First-principles data

We ran PBEsol+D3(BJ) on C7H16F3NO3S in P-1 and found that its theoretical direct gap Eg,dir is 6.176 eV.
We ran r2SCAN on monoclinic palladium sulfide PdS5 in C2/m (remark: doubtful: it relaxed to a cell whose proportions differ from the given one's by over 8%) and found that its theoretical direct gap Eg,dir is 0.865 eV.
When trigonal scandium indium lead chloride ScInPbCl6 in P312 (+0.5% uniaxial strain along [0001]) is calculated with LAK, the theoretical direct gap Eg,dir is 3.626 eV.
We ran DD-RSH-CAM on α-GeSe in Pnma (+1.5% uniaxial strain along [010], other dimensions held) and found that its theoretical direct gap Eg,dir is 1.475 eV. In the lab, unstrained GeSe (orthorhombic layered, Pnma) shows a smallest direct gap of 1.21 eV (300 K, photoreflectance).
When SiN2 in Pa-3 (+2.4% biaxial strain in the (001) plane, other dimensions held) is calculated with optB86b-vdW, the theoretical direct gap Eg,dir is 5.635 eV.
We ran HSE06 on chalcopyrite CuGaTe2 in I-42d and found that its theoretical direct gap Eg,dir is 1.324 eV and its directionally averaged hole effective mass (harmonic mean) is 0.221 m₀. When it is measured, the band gap is 1.23 eV (chalcopyrite). When CuGaTe2 (I-42d) is measured, the hole mass is 0.65 m_e (powder, doped, 300 K, density-of-states mass from measured Seebeck and Hall data).
We ran SCAN on rhombohedral Sr3SiN3 in R-3 and found that its theoretical direct gap Eg,dir is 0.450 eV.
We ran HSE06 on kyanite (Al2SiO5) in P-1 (-3.6% biaxial strain in the (100) plane, other dimensions held) and found that its theoretical direct gap Eg,dir is 8.585 eV. Experimentally, unstrained Al2SiO5 (kyanite, P-1) has a band gap of 9.4 eV (300 K, normal-incidence specular reflectance).
When monoclinic magnesium tin beryllium selenide Mg2SnBeSe4 in C2/m is calculated with MS1, the theoretical direct gap Eg,dir is 1.595 eV.
We ran HSE06 on rhombohedral Pb7Se3Te4 in R-3m and found that its theoretical direct gap Eg,dir is 1.035 eV.
We ran HSE06+D3(BJ) on monoclinic Mo3S2Se4 in Cm (+2.25% biaxial strain in the (001) plane, other dimensions held) and found that its theoretical direct gap Eg,dir is 1.860 eV.
We ran HSE06 on trigonal Pb3Sn3S4Se2 in P3m1 (-1% uniaxial strain along [11-20]) (remark: doubtful: the cells may differ in a second way, such as a distortion that only some of them made, so their differences needn't come from the stated change) and found that its theoretical direct gap Eg,dir is 0.429 eV and its strain energy is -0.865 meV per atom.
We ran HSE06 on monoclinic Ge6S3Se2Te in Cm (-1.2% biaxial strain in the (001) plane) and found that its theoretical direct gap Eg,dir is 0.374 eV.
When Cd3Zn5S6Te2 in P3m1 is calculated with LDA+U, the theoretical direct gap Eg,dir is 0.204 eV.
We ran LDA on tetragonal ZrSiSe4 in I4_1/amd and found that its theoretical direct gap Eg,dir is 0.922 eV.
When InGa3Al4N8 in P3m1 (+2.25% uniaxial strain along [0001]) is calculated with PBEsol, the theoretical direct gap Eg,dir is 1.108 eV.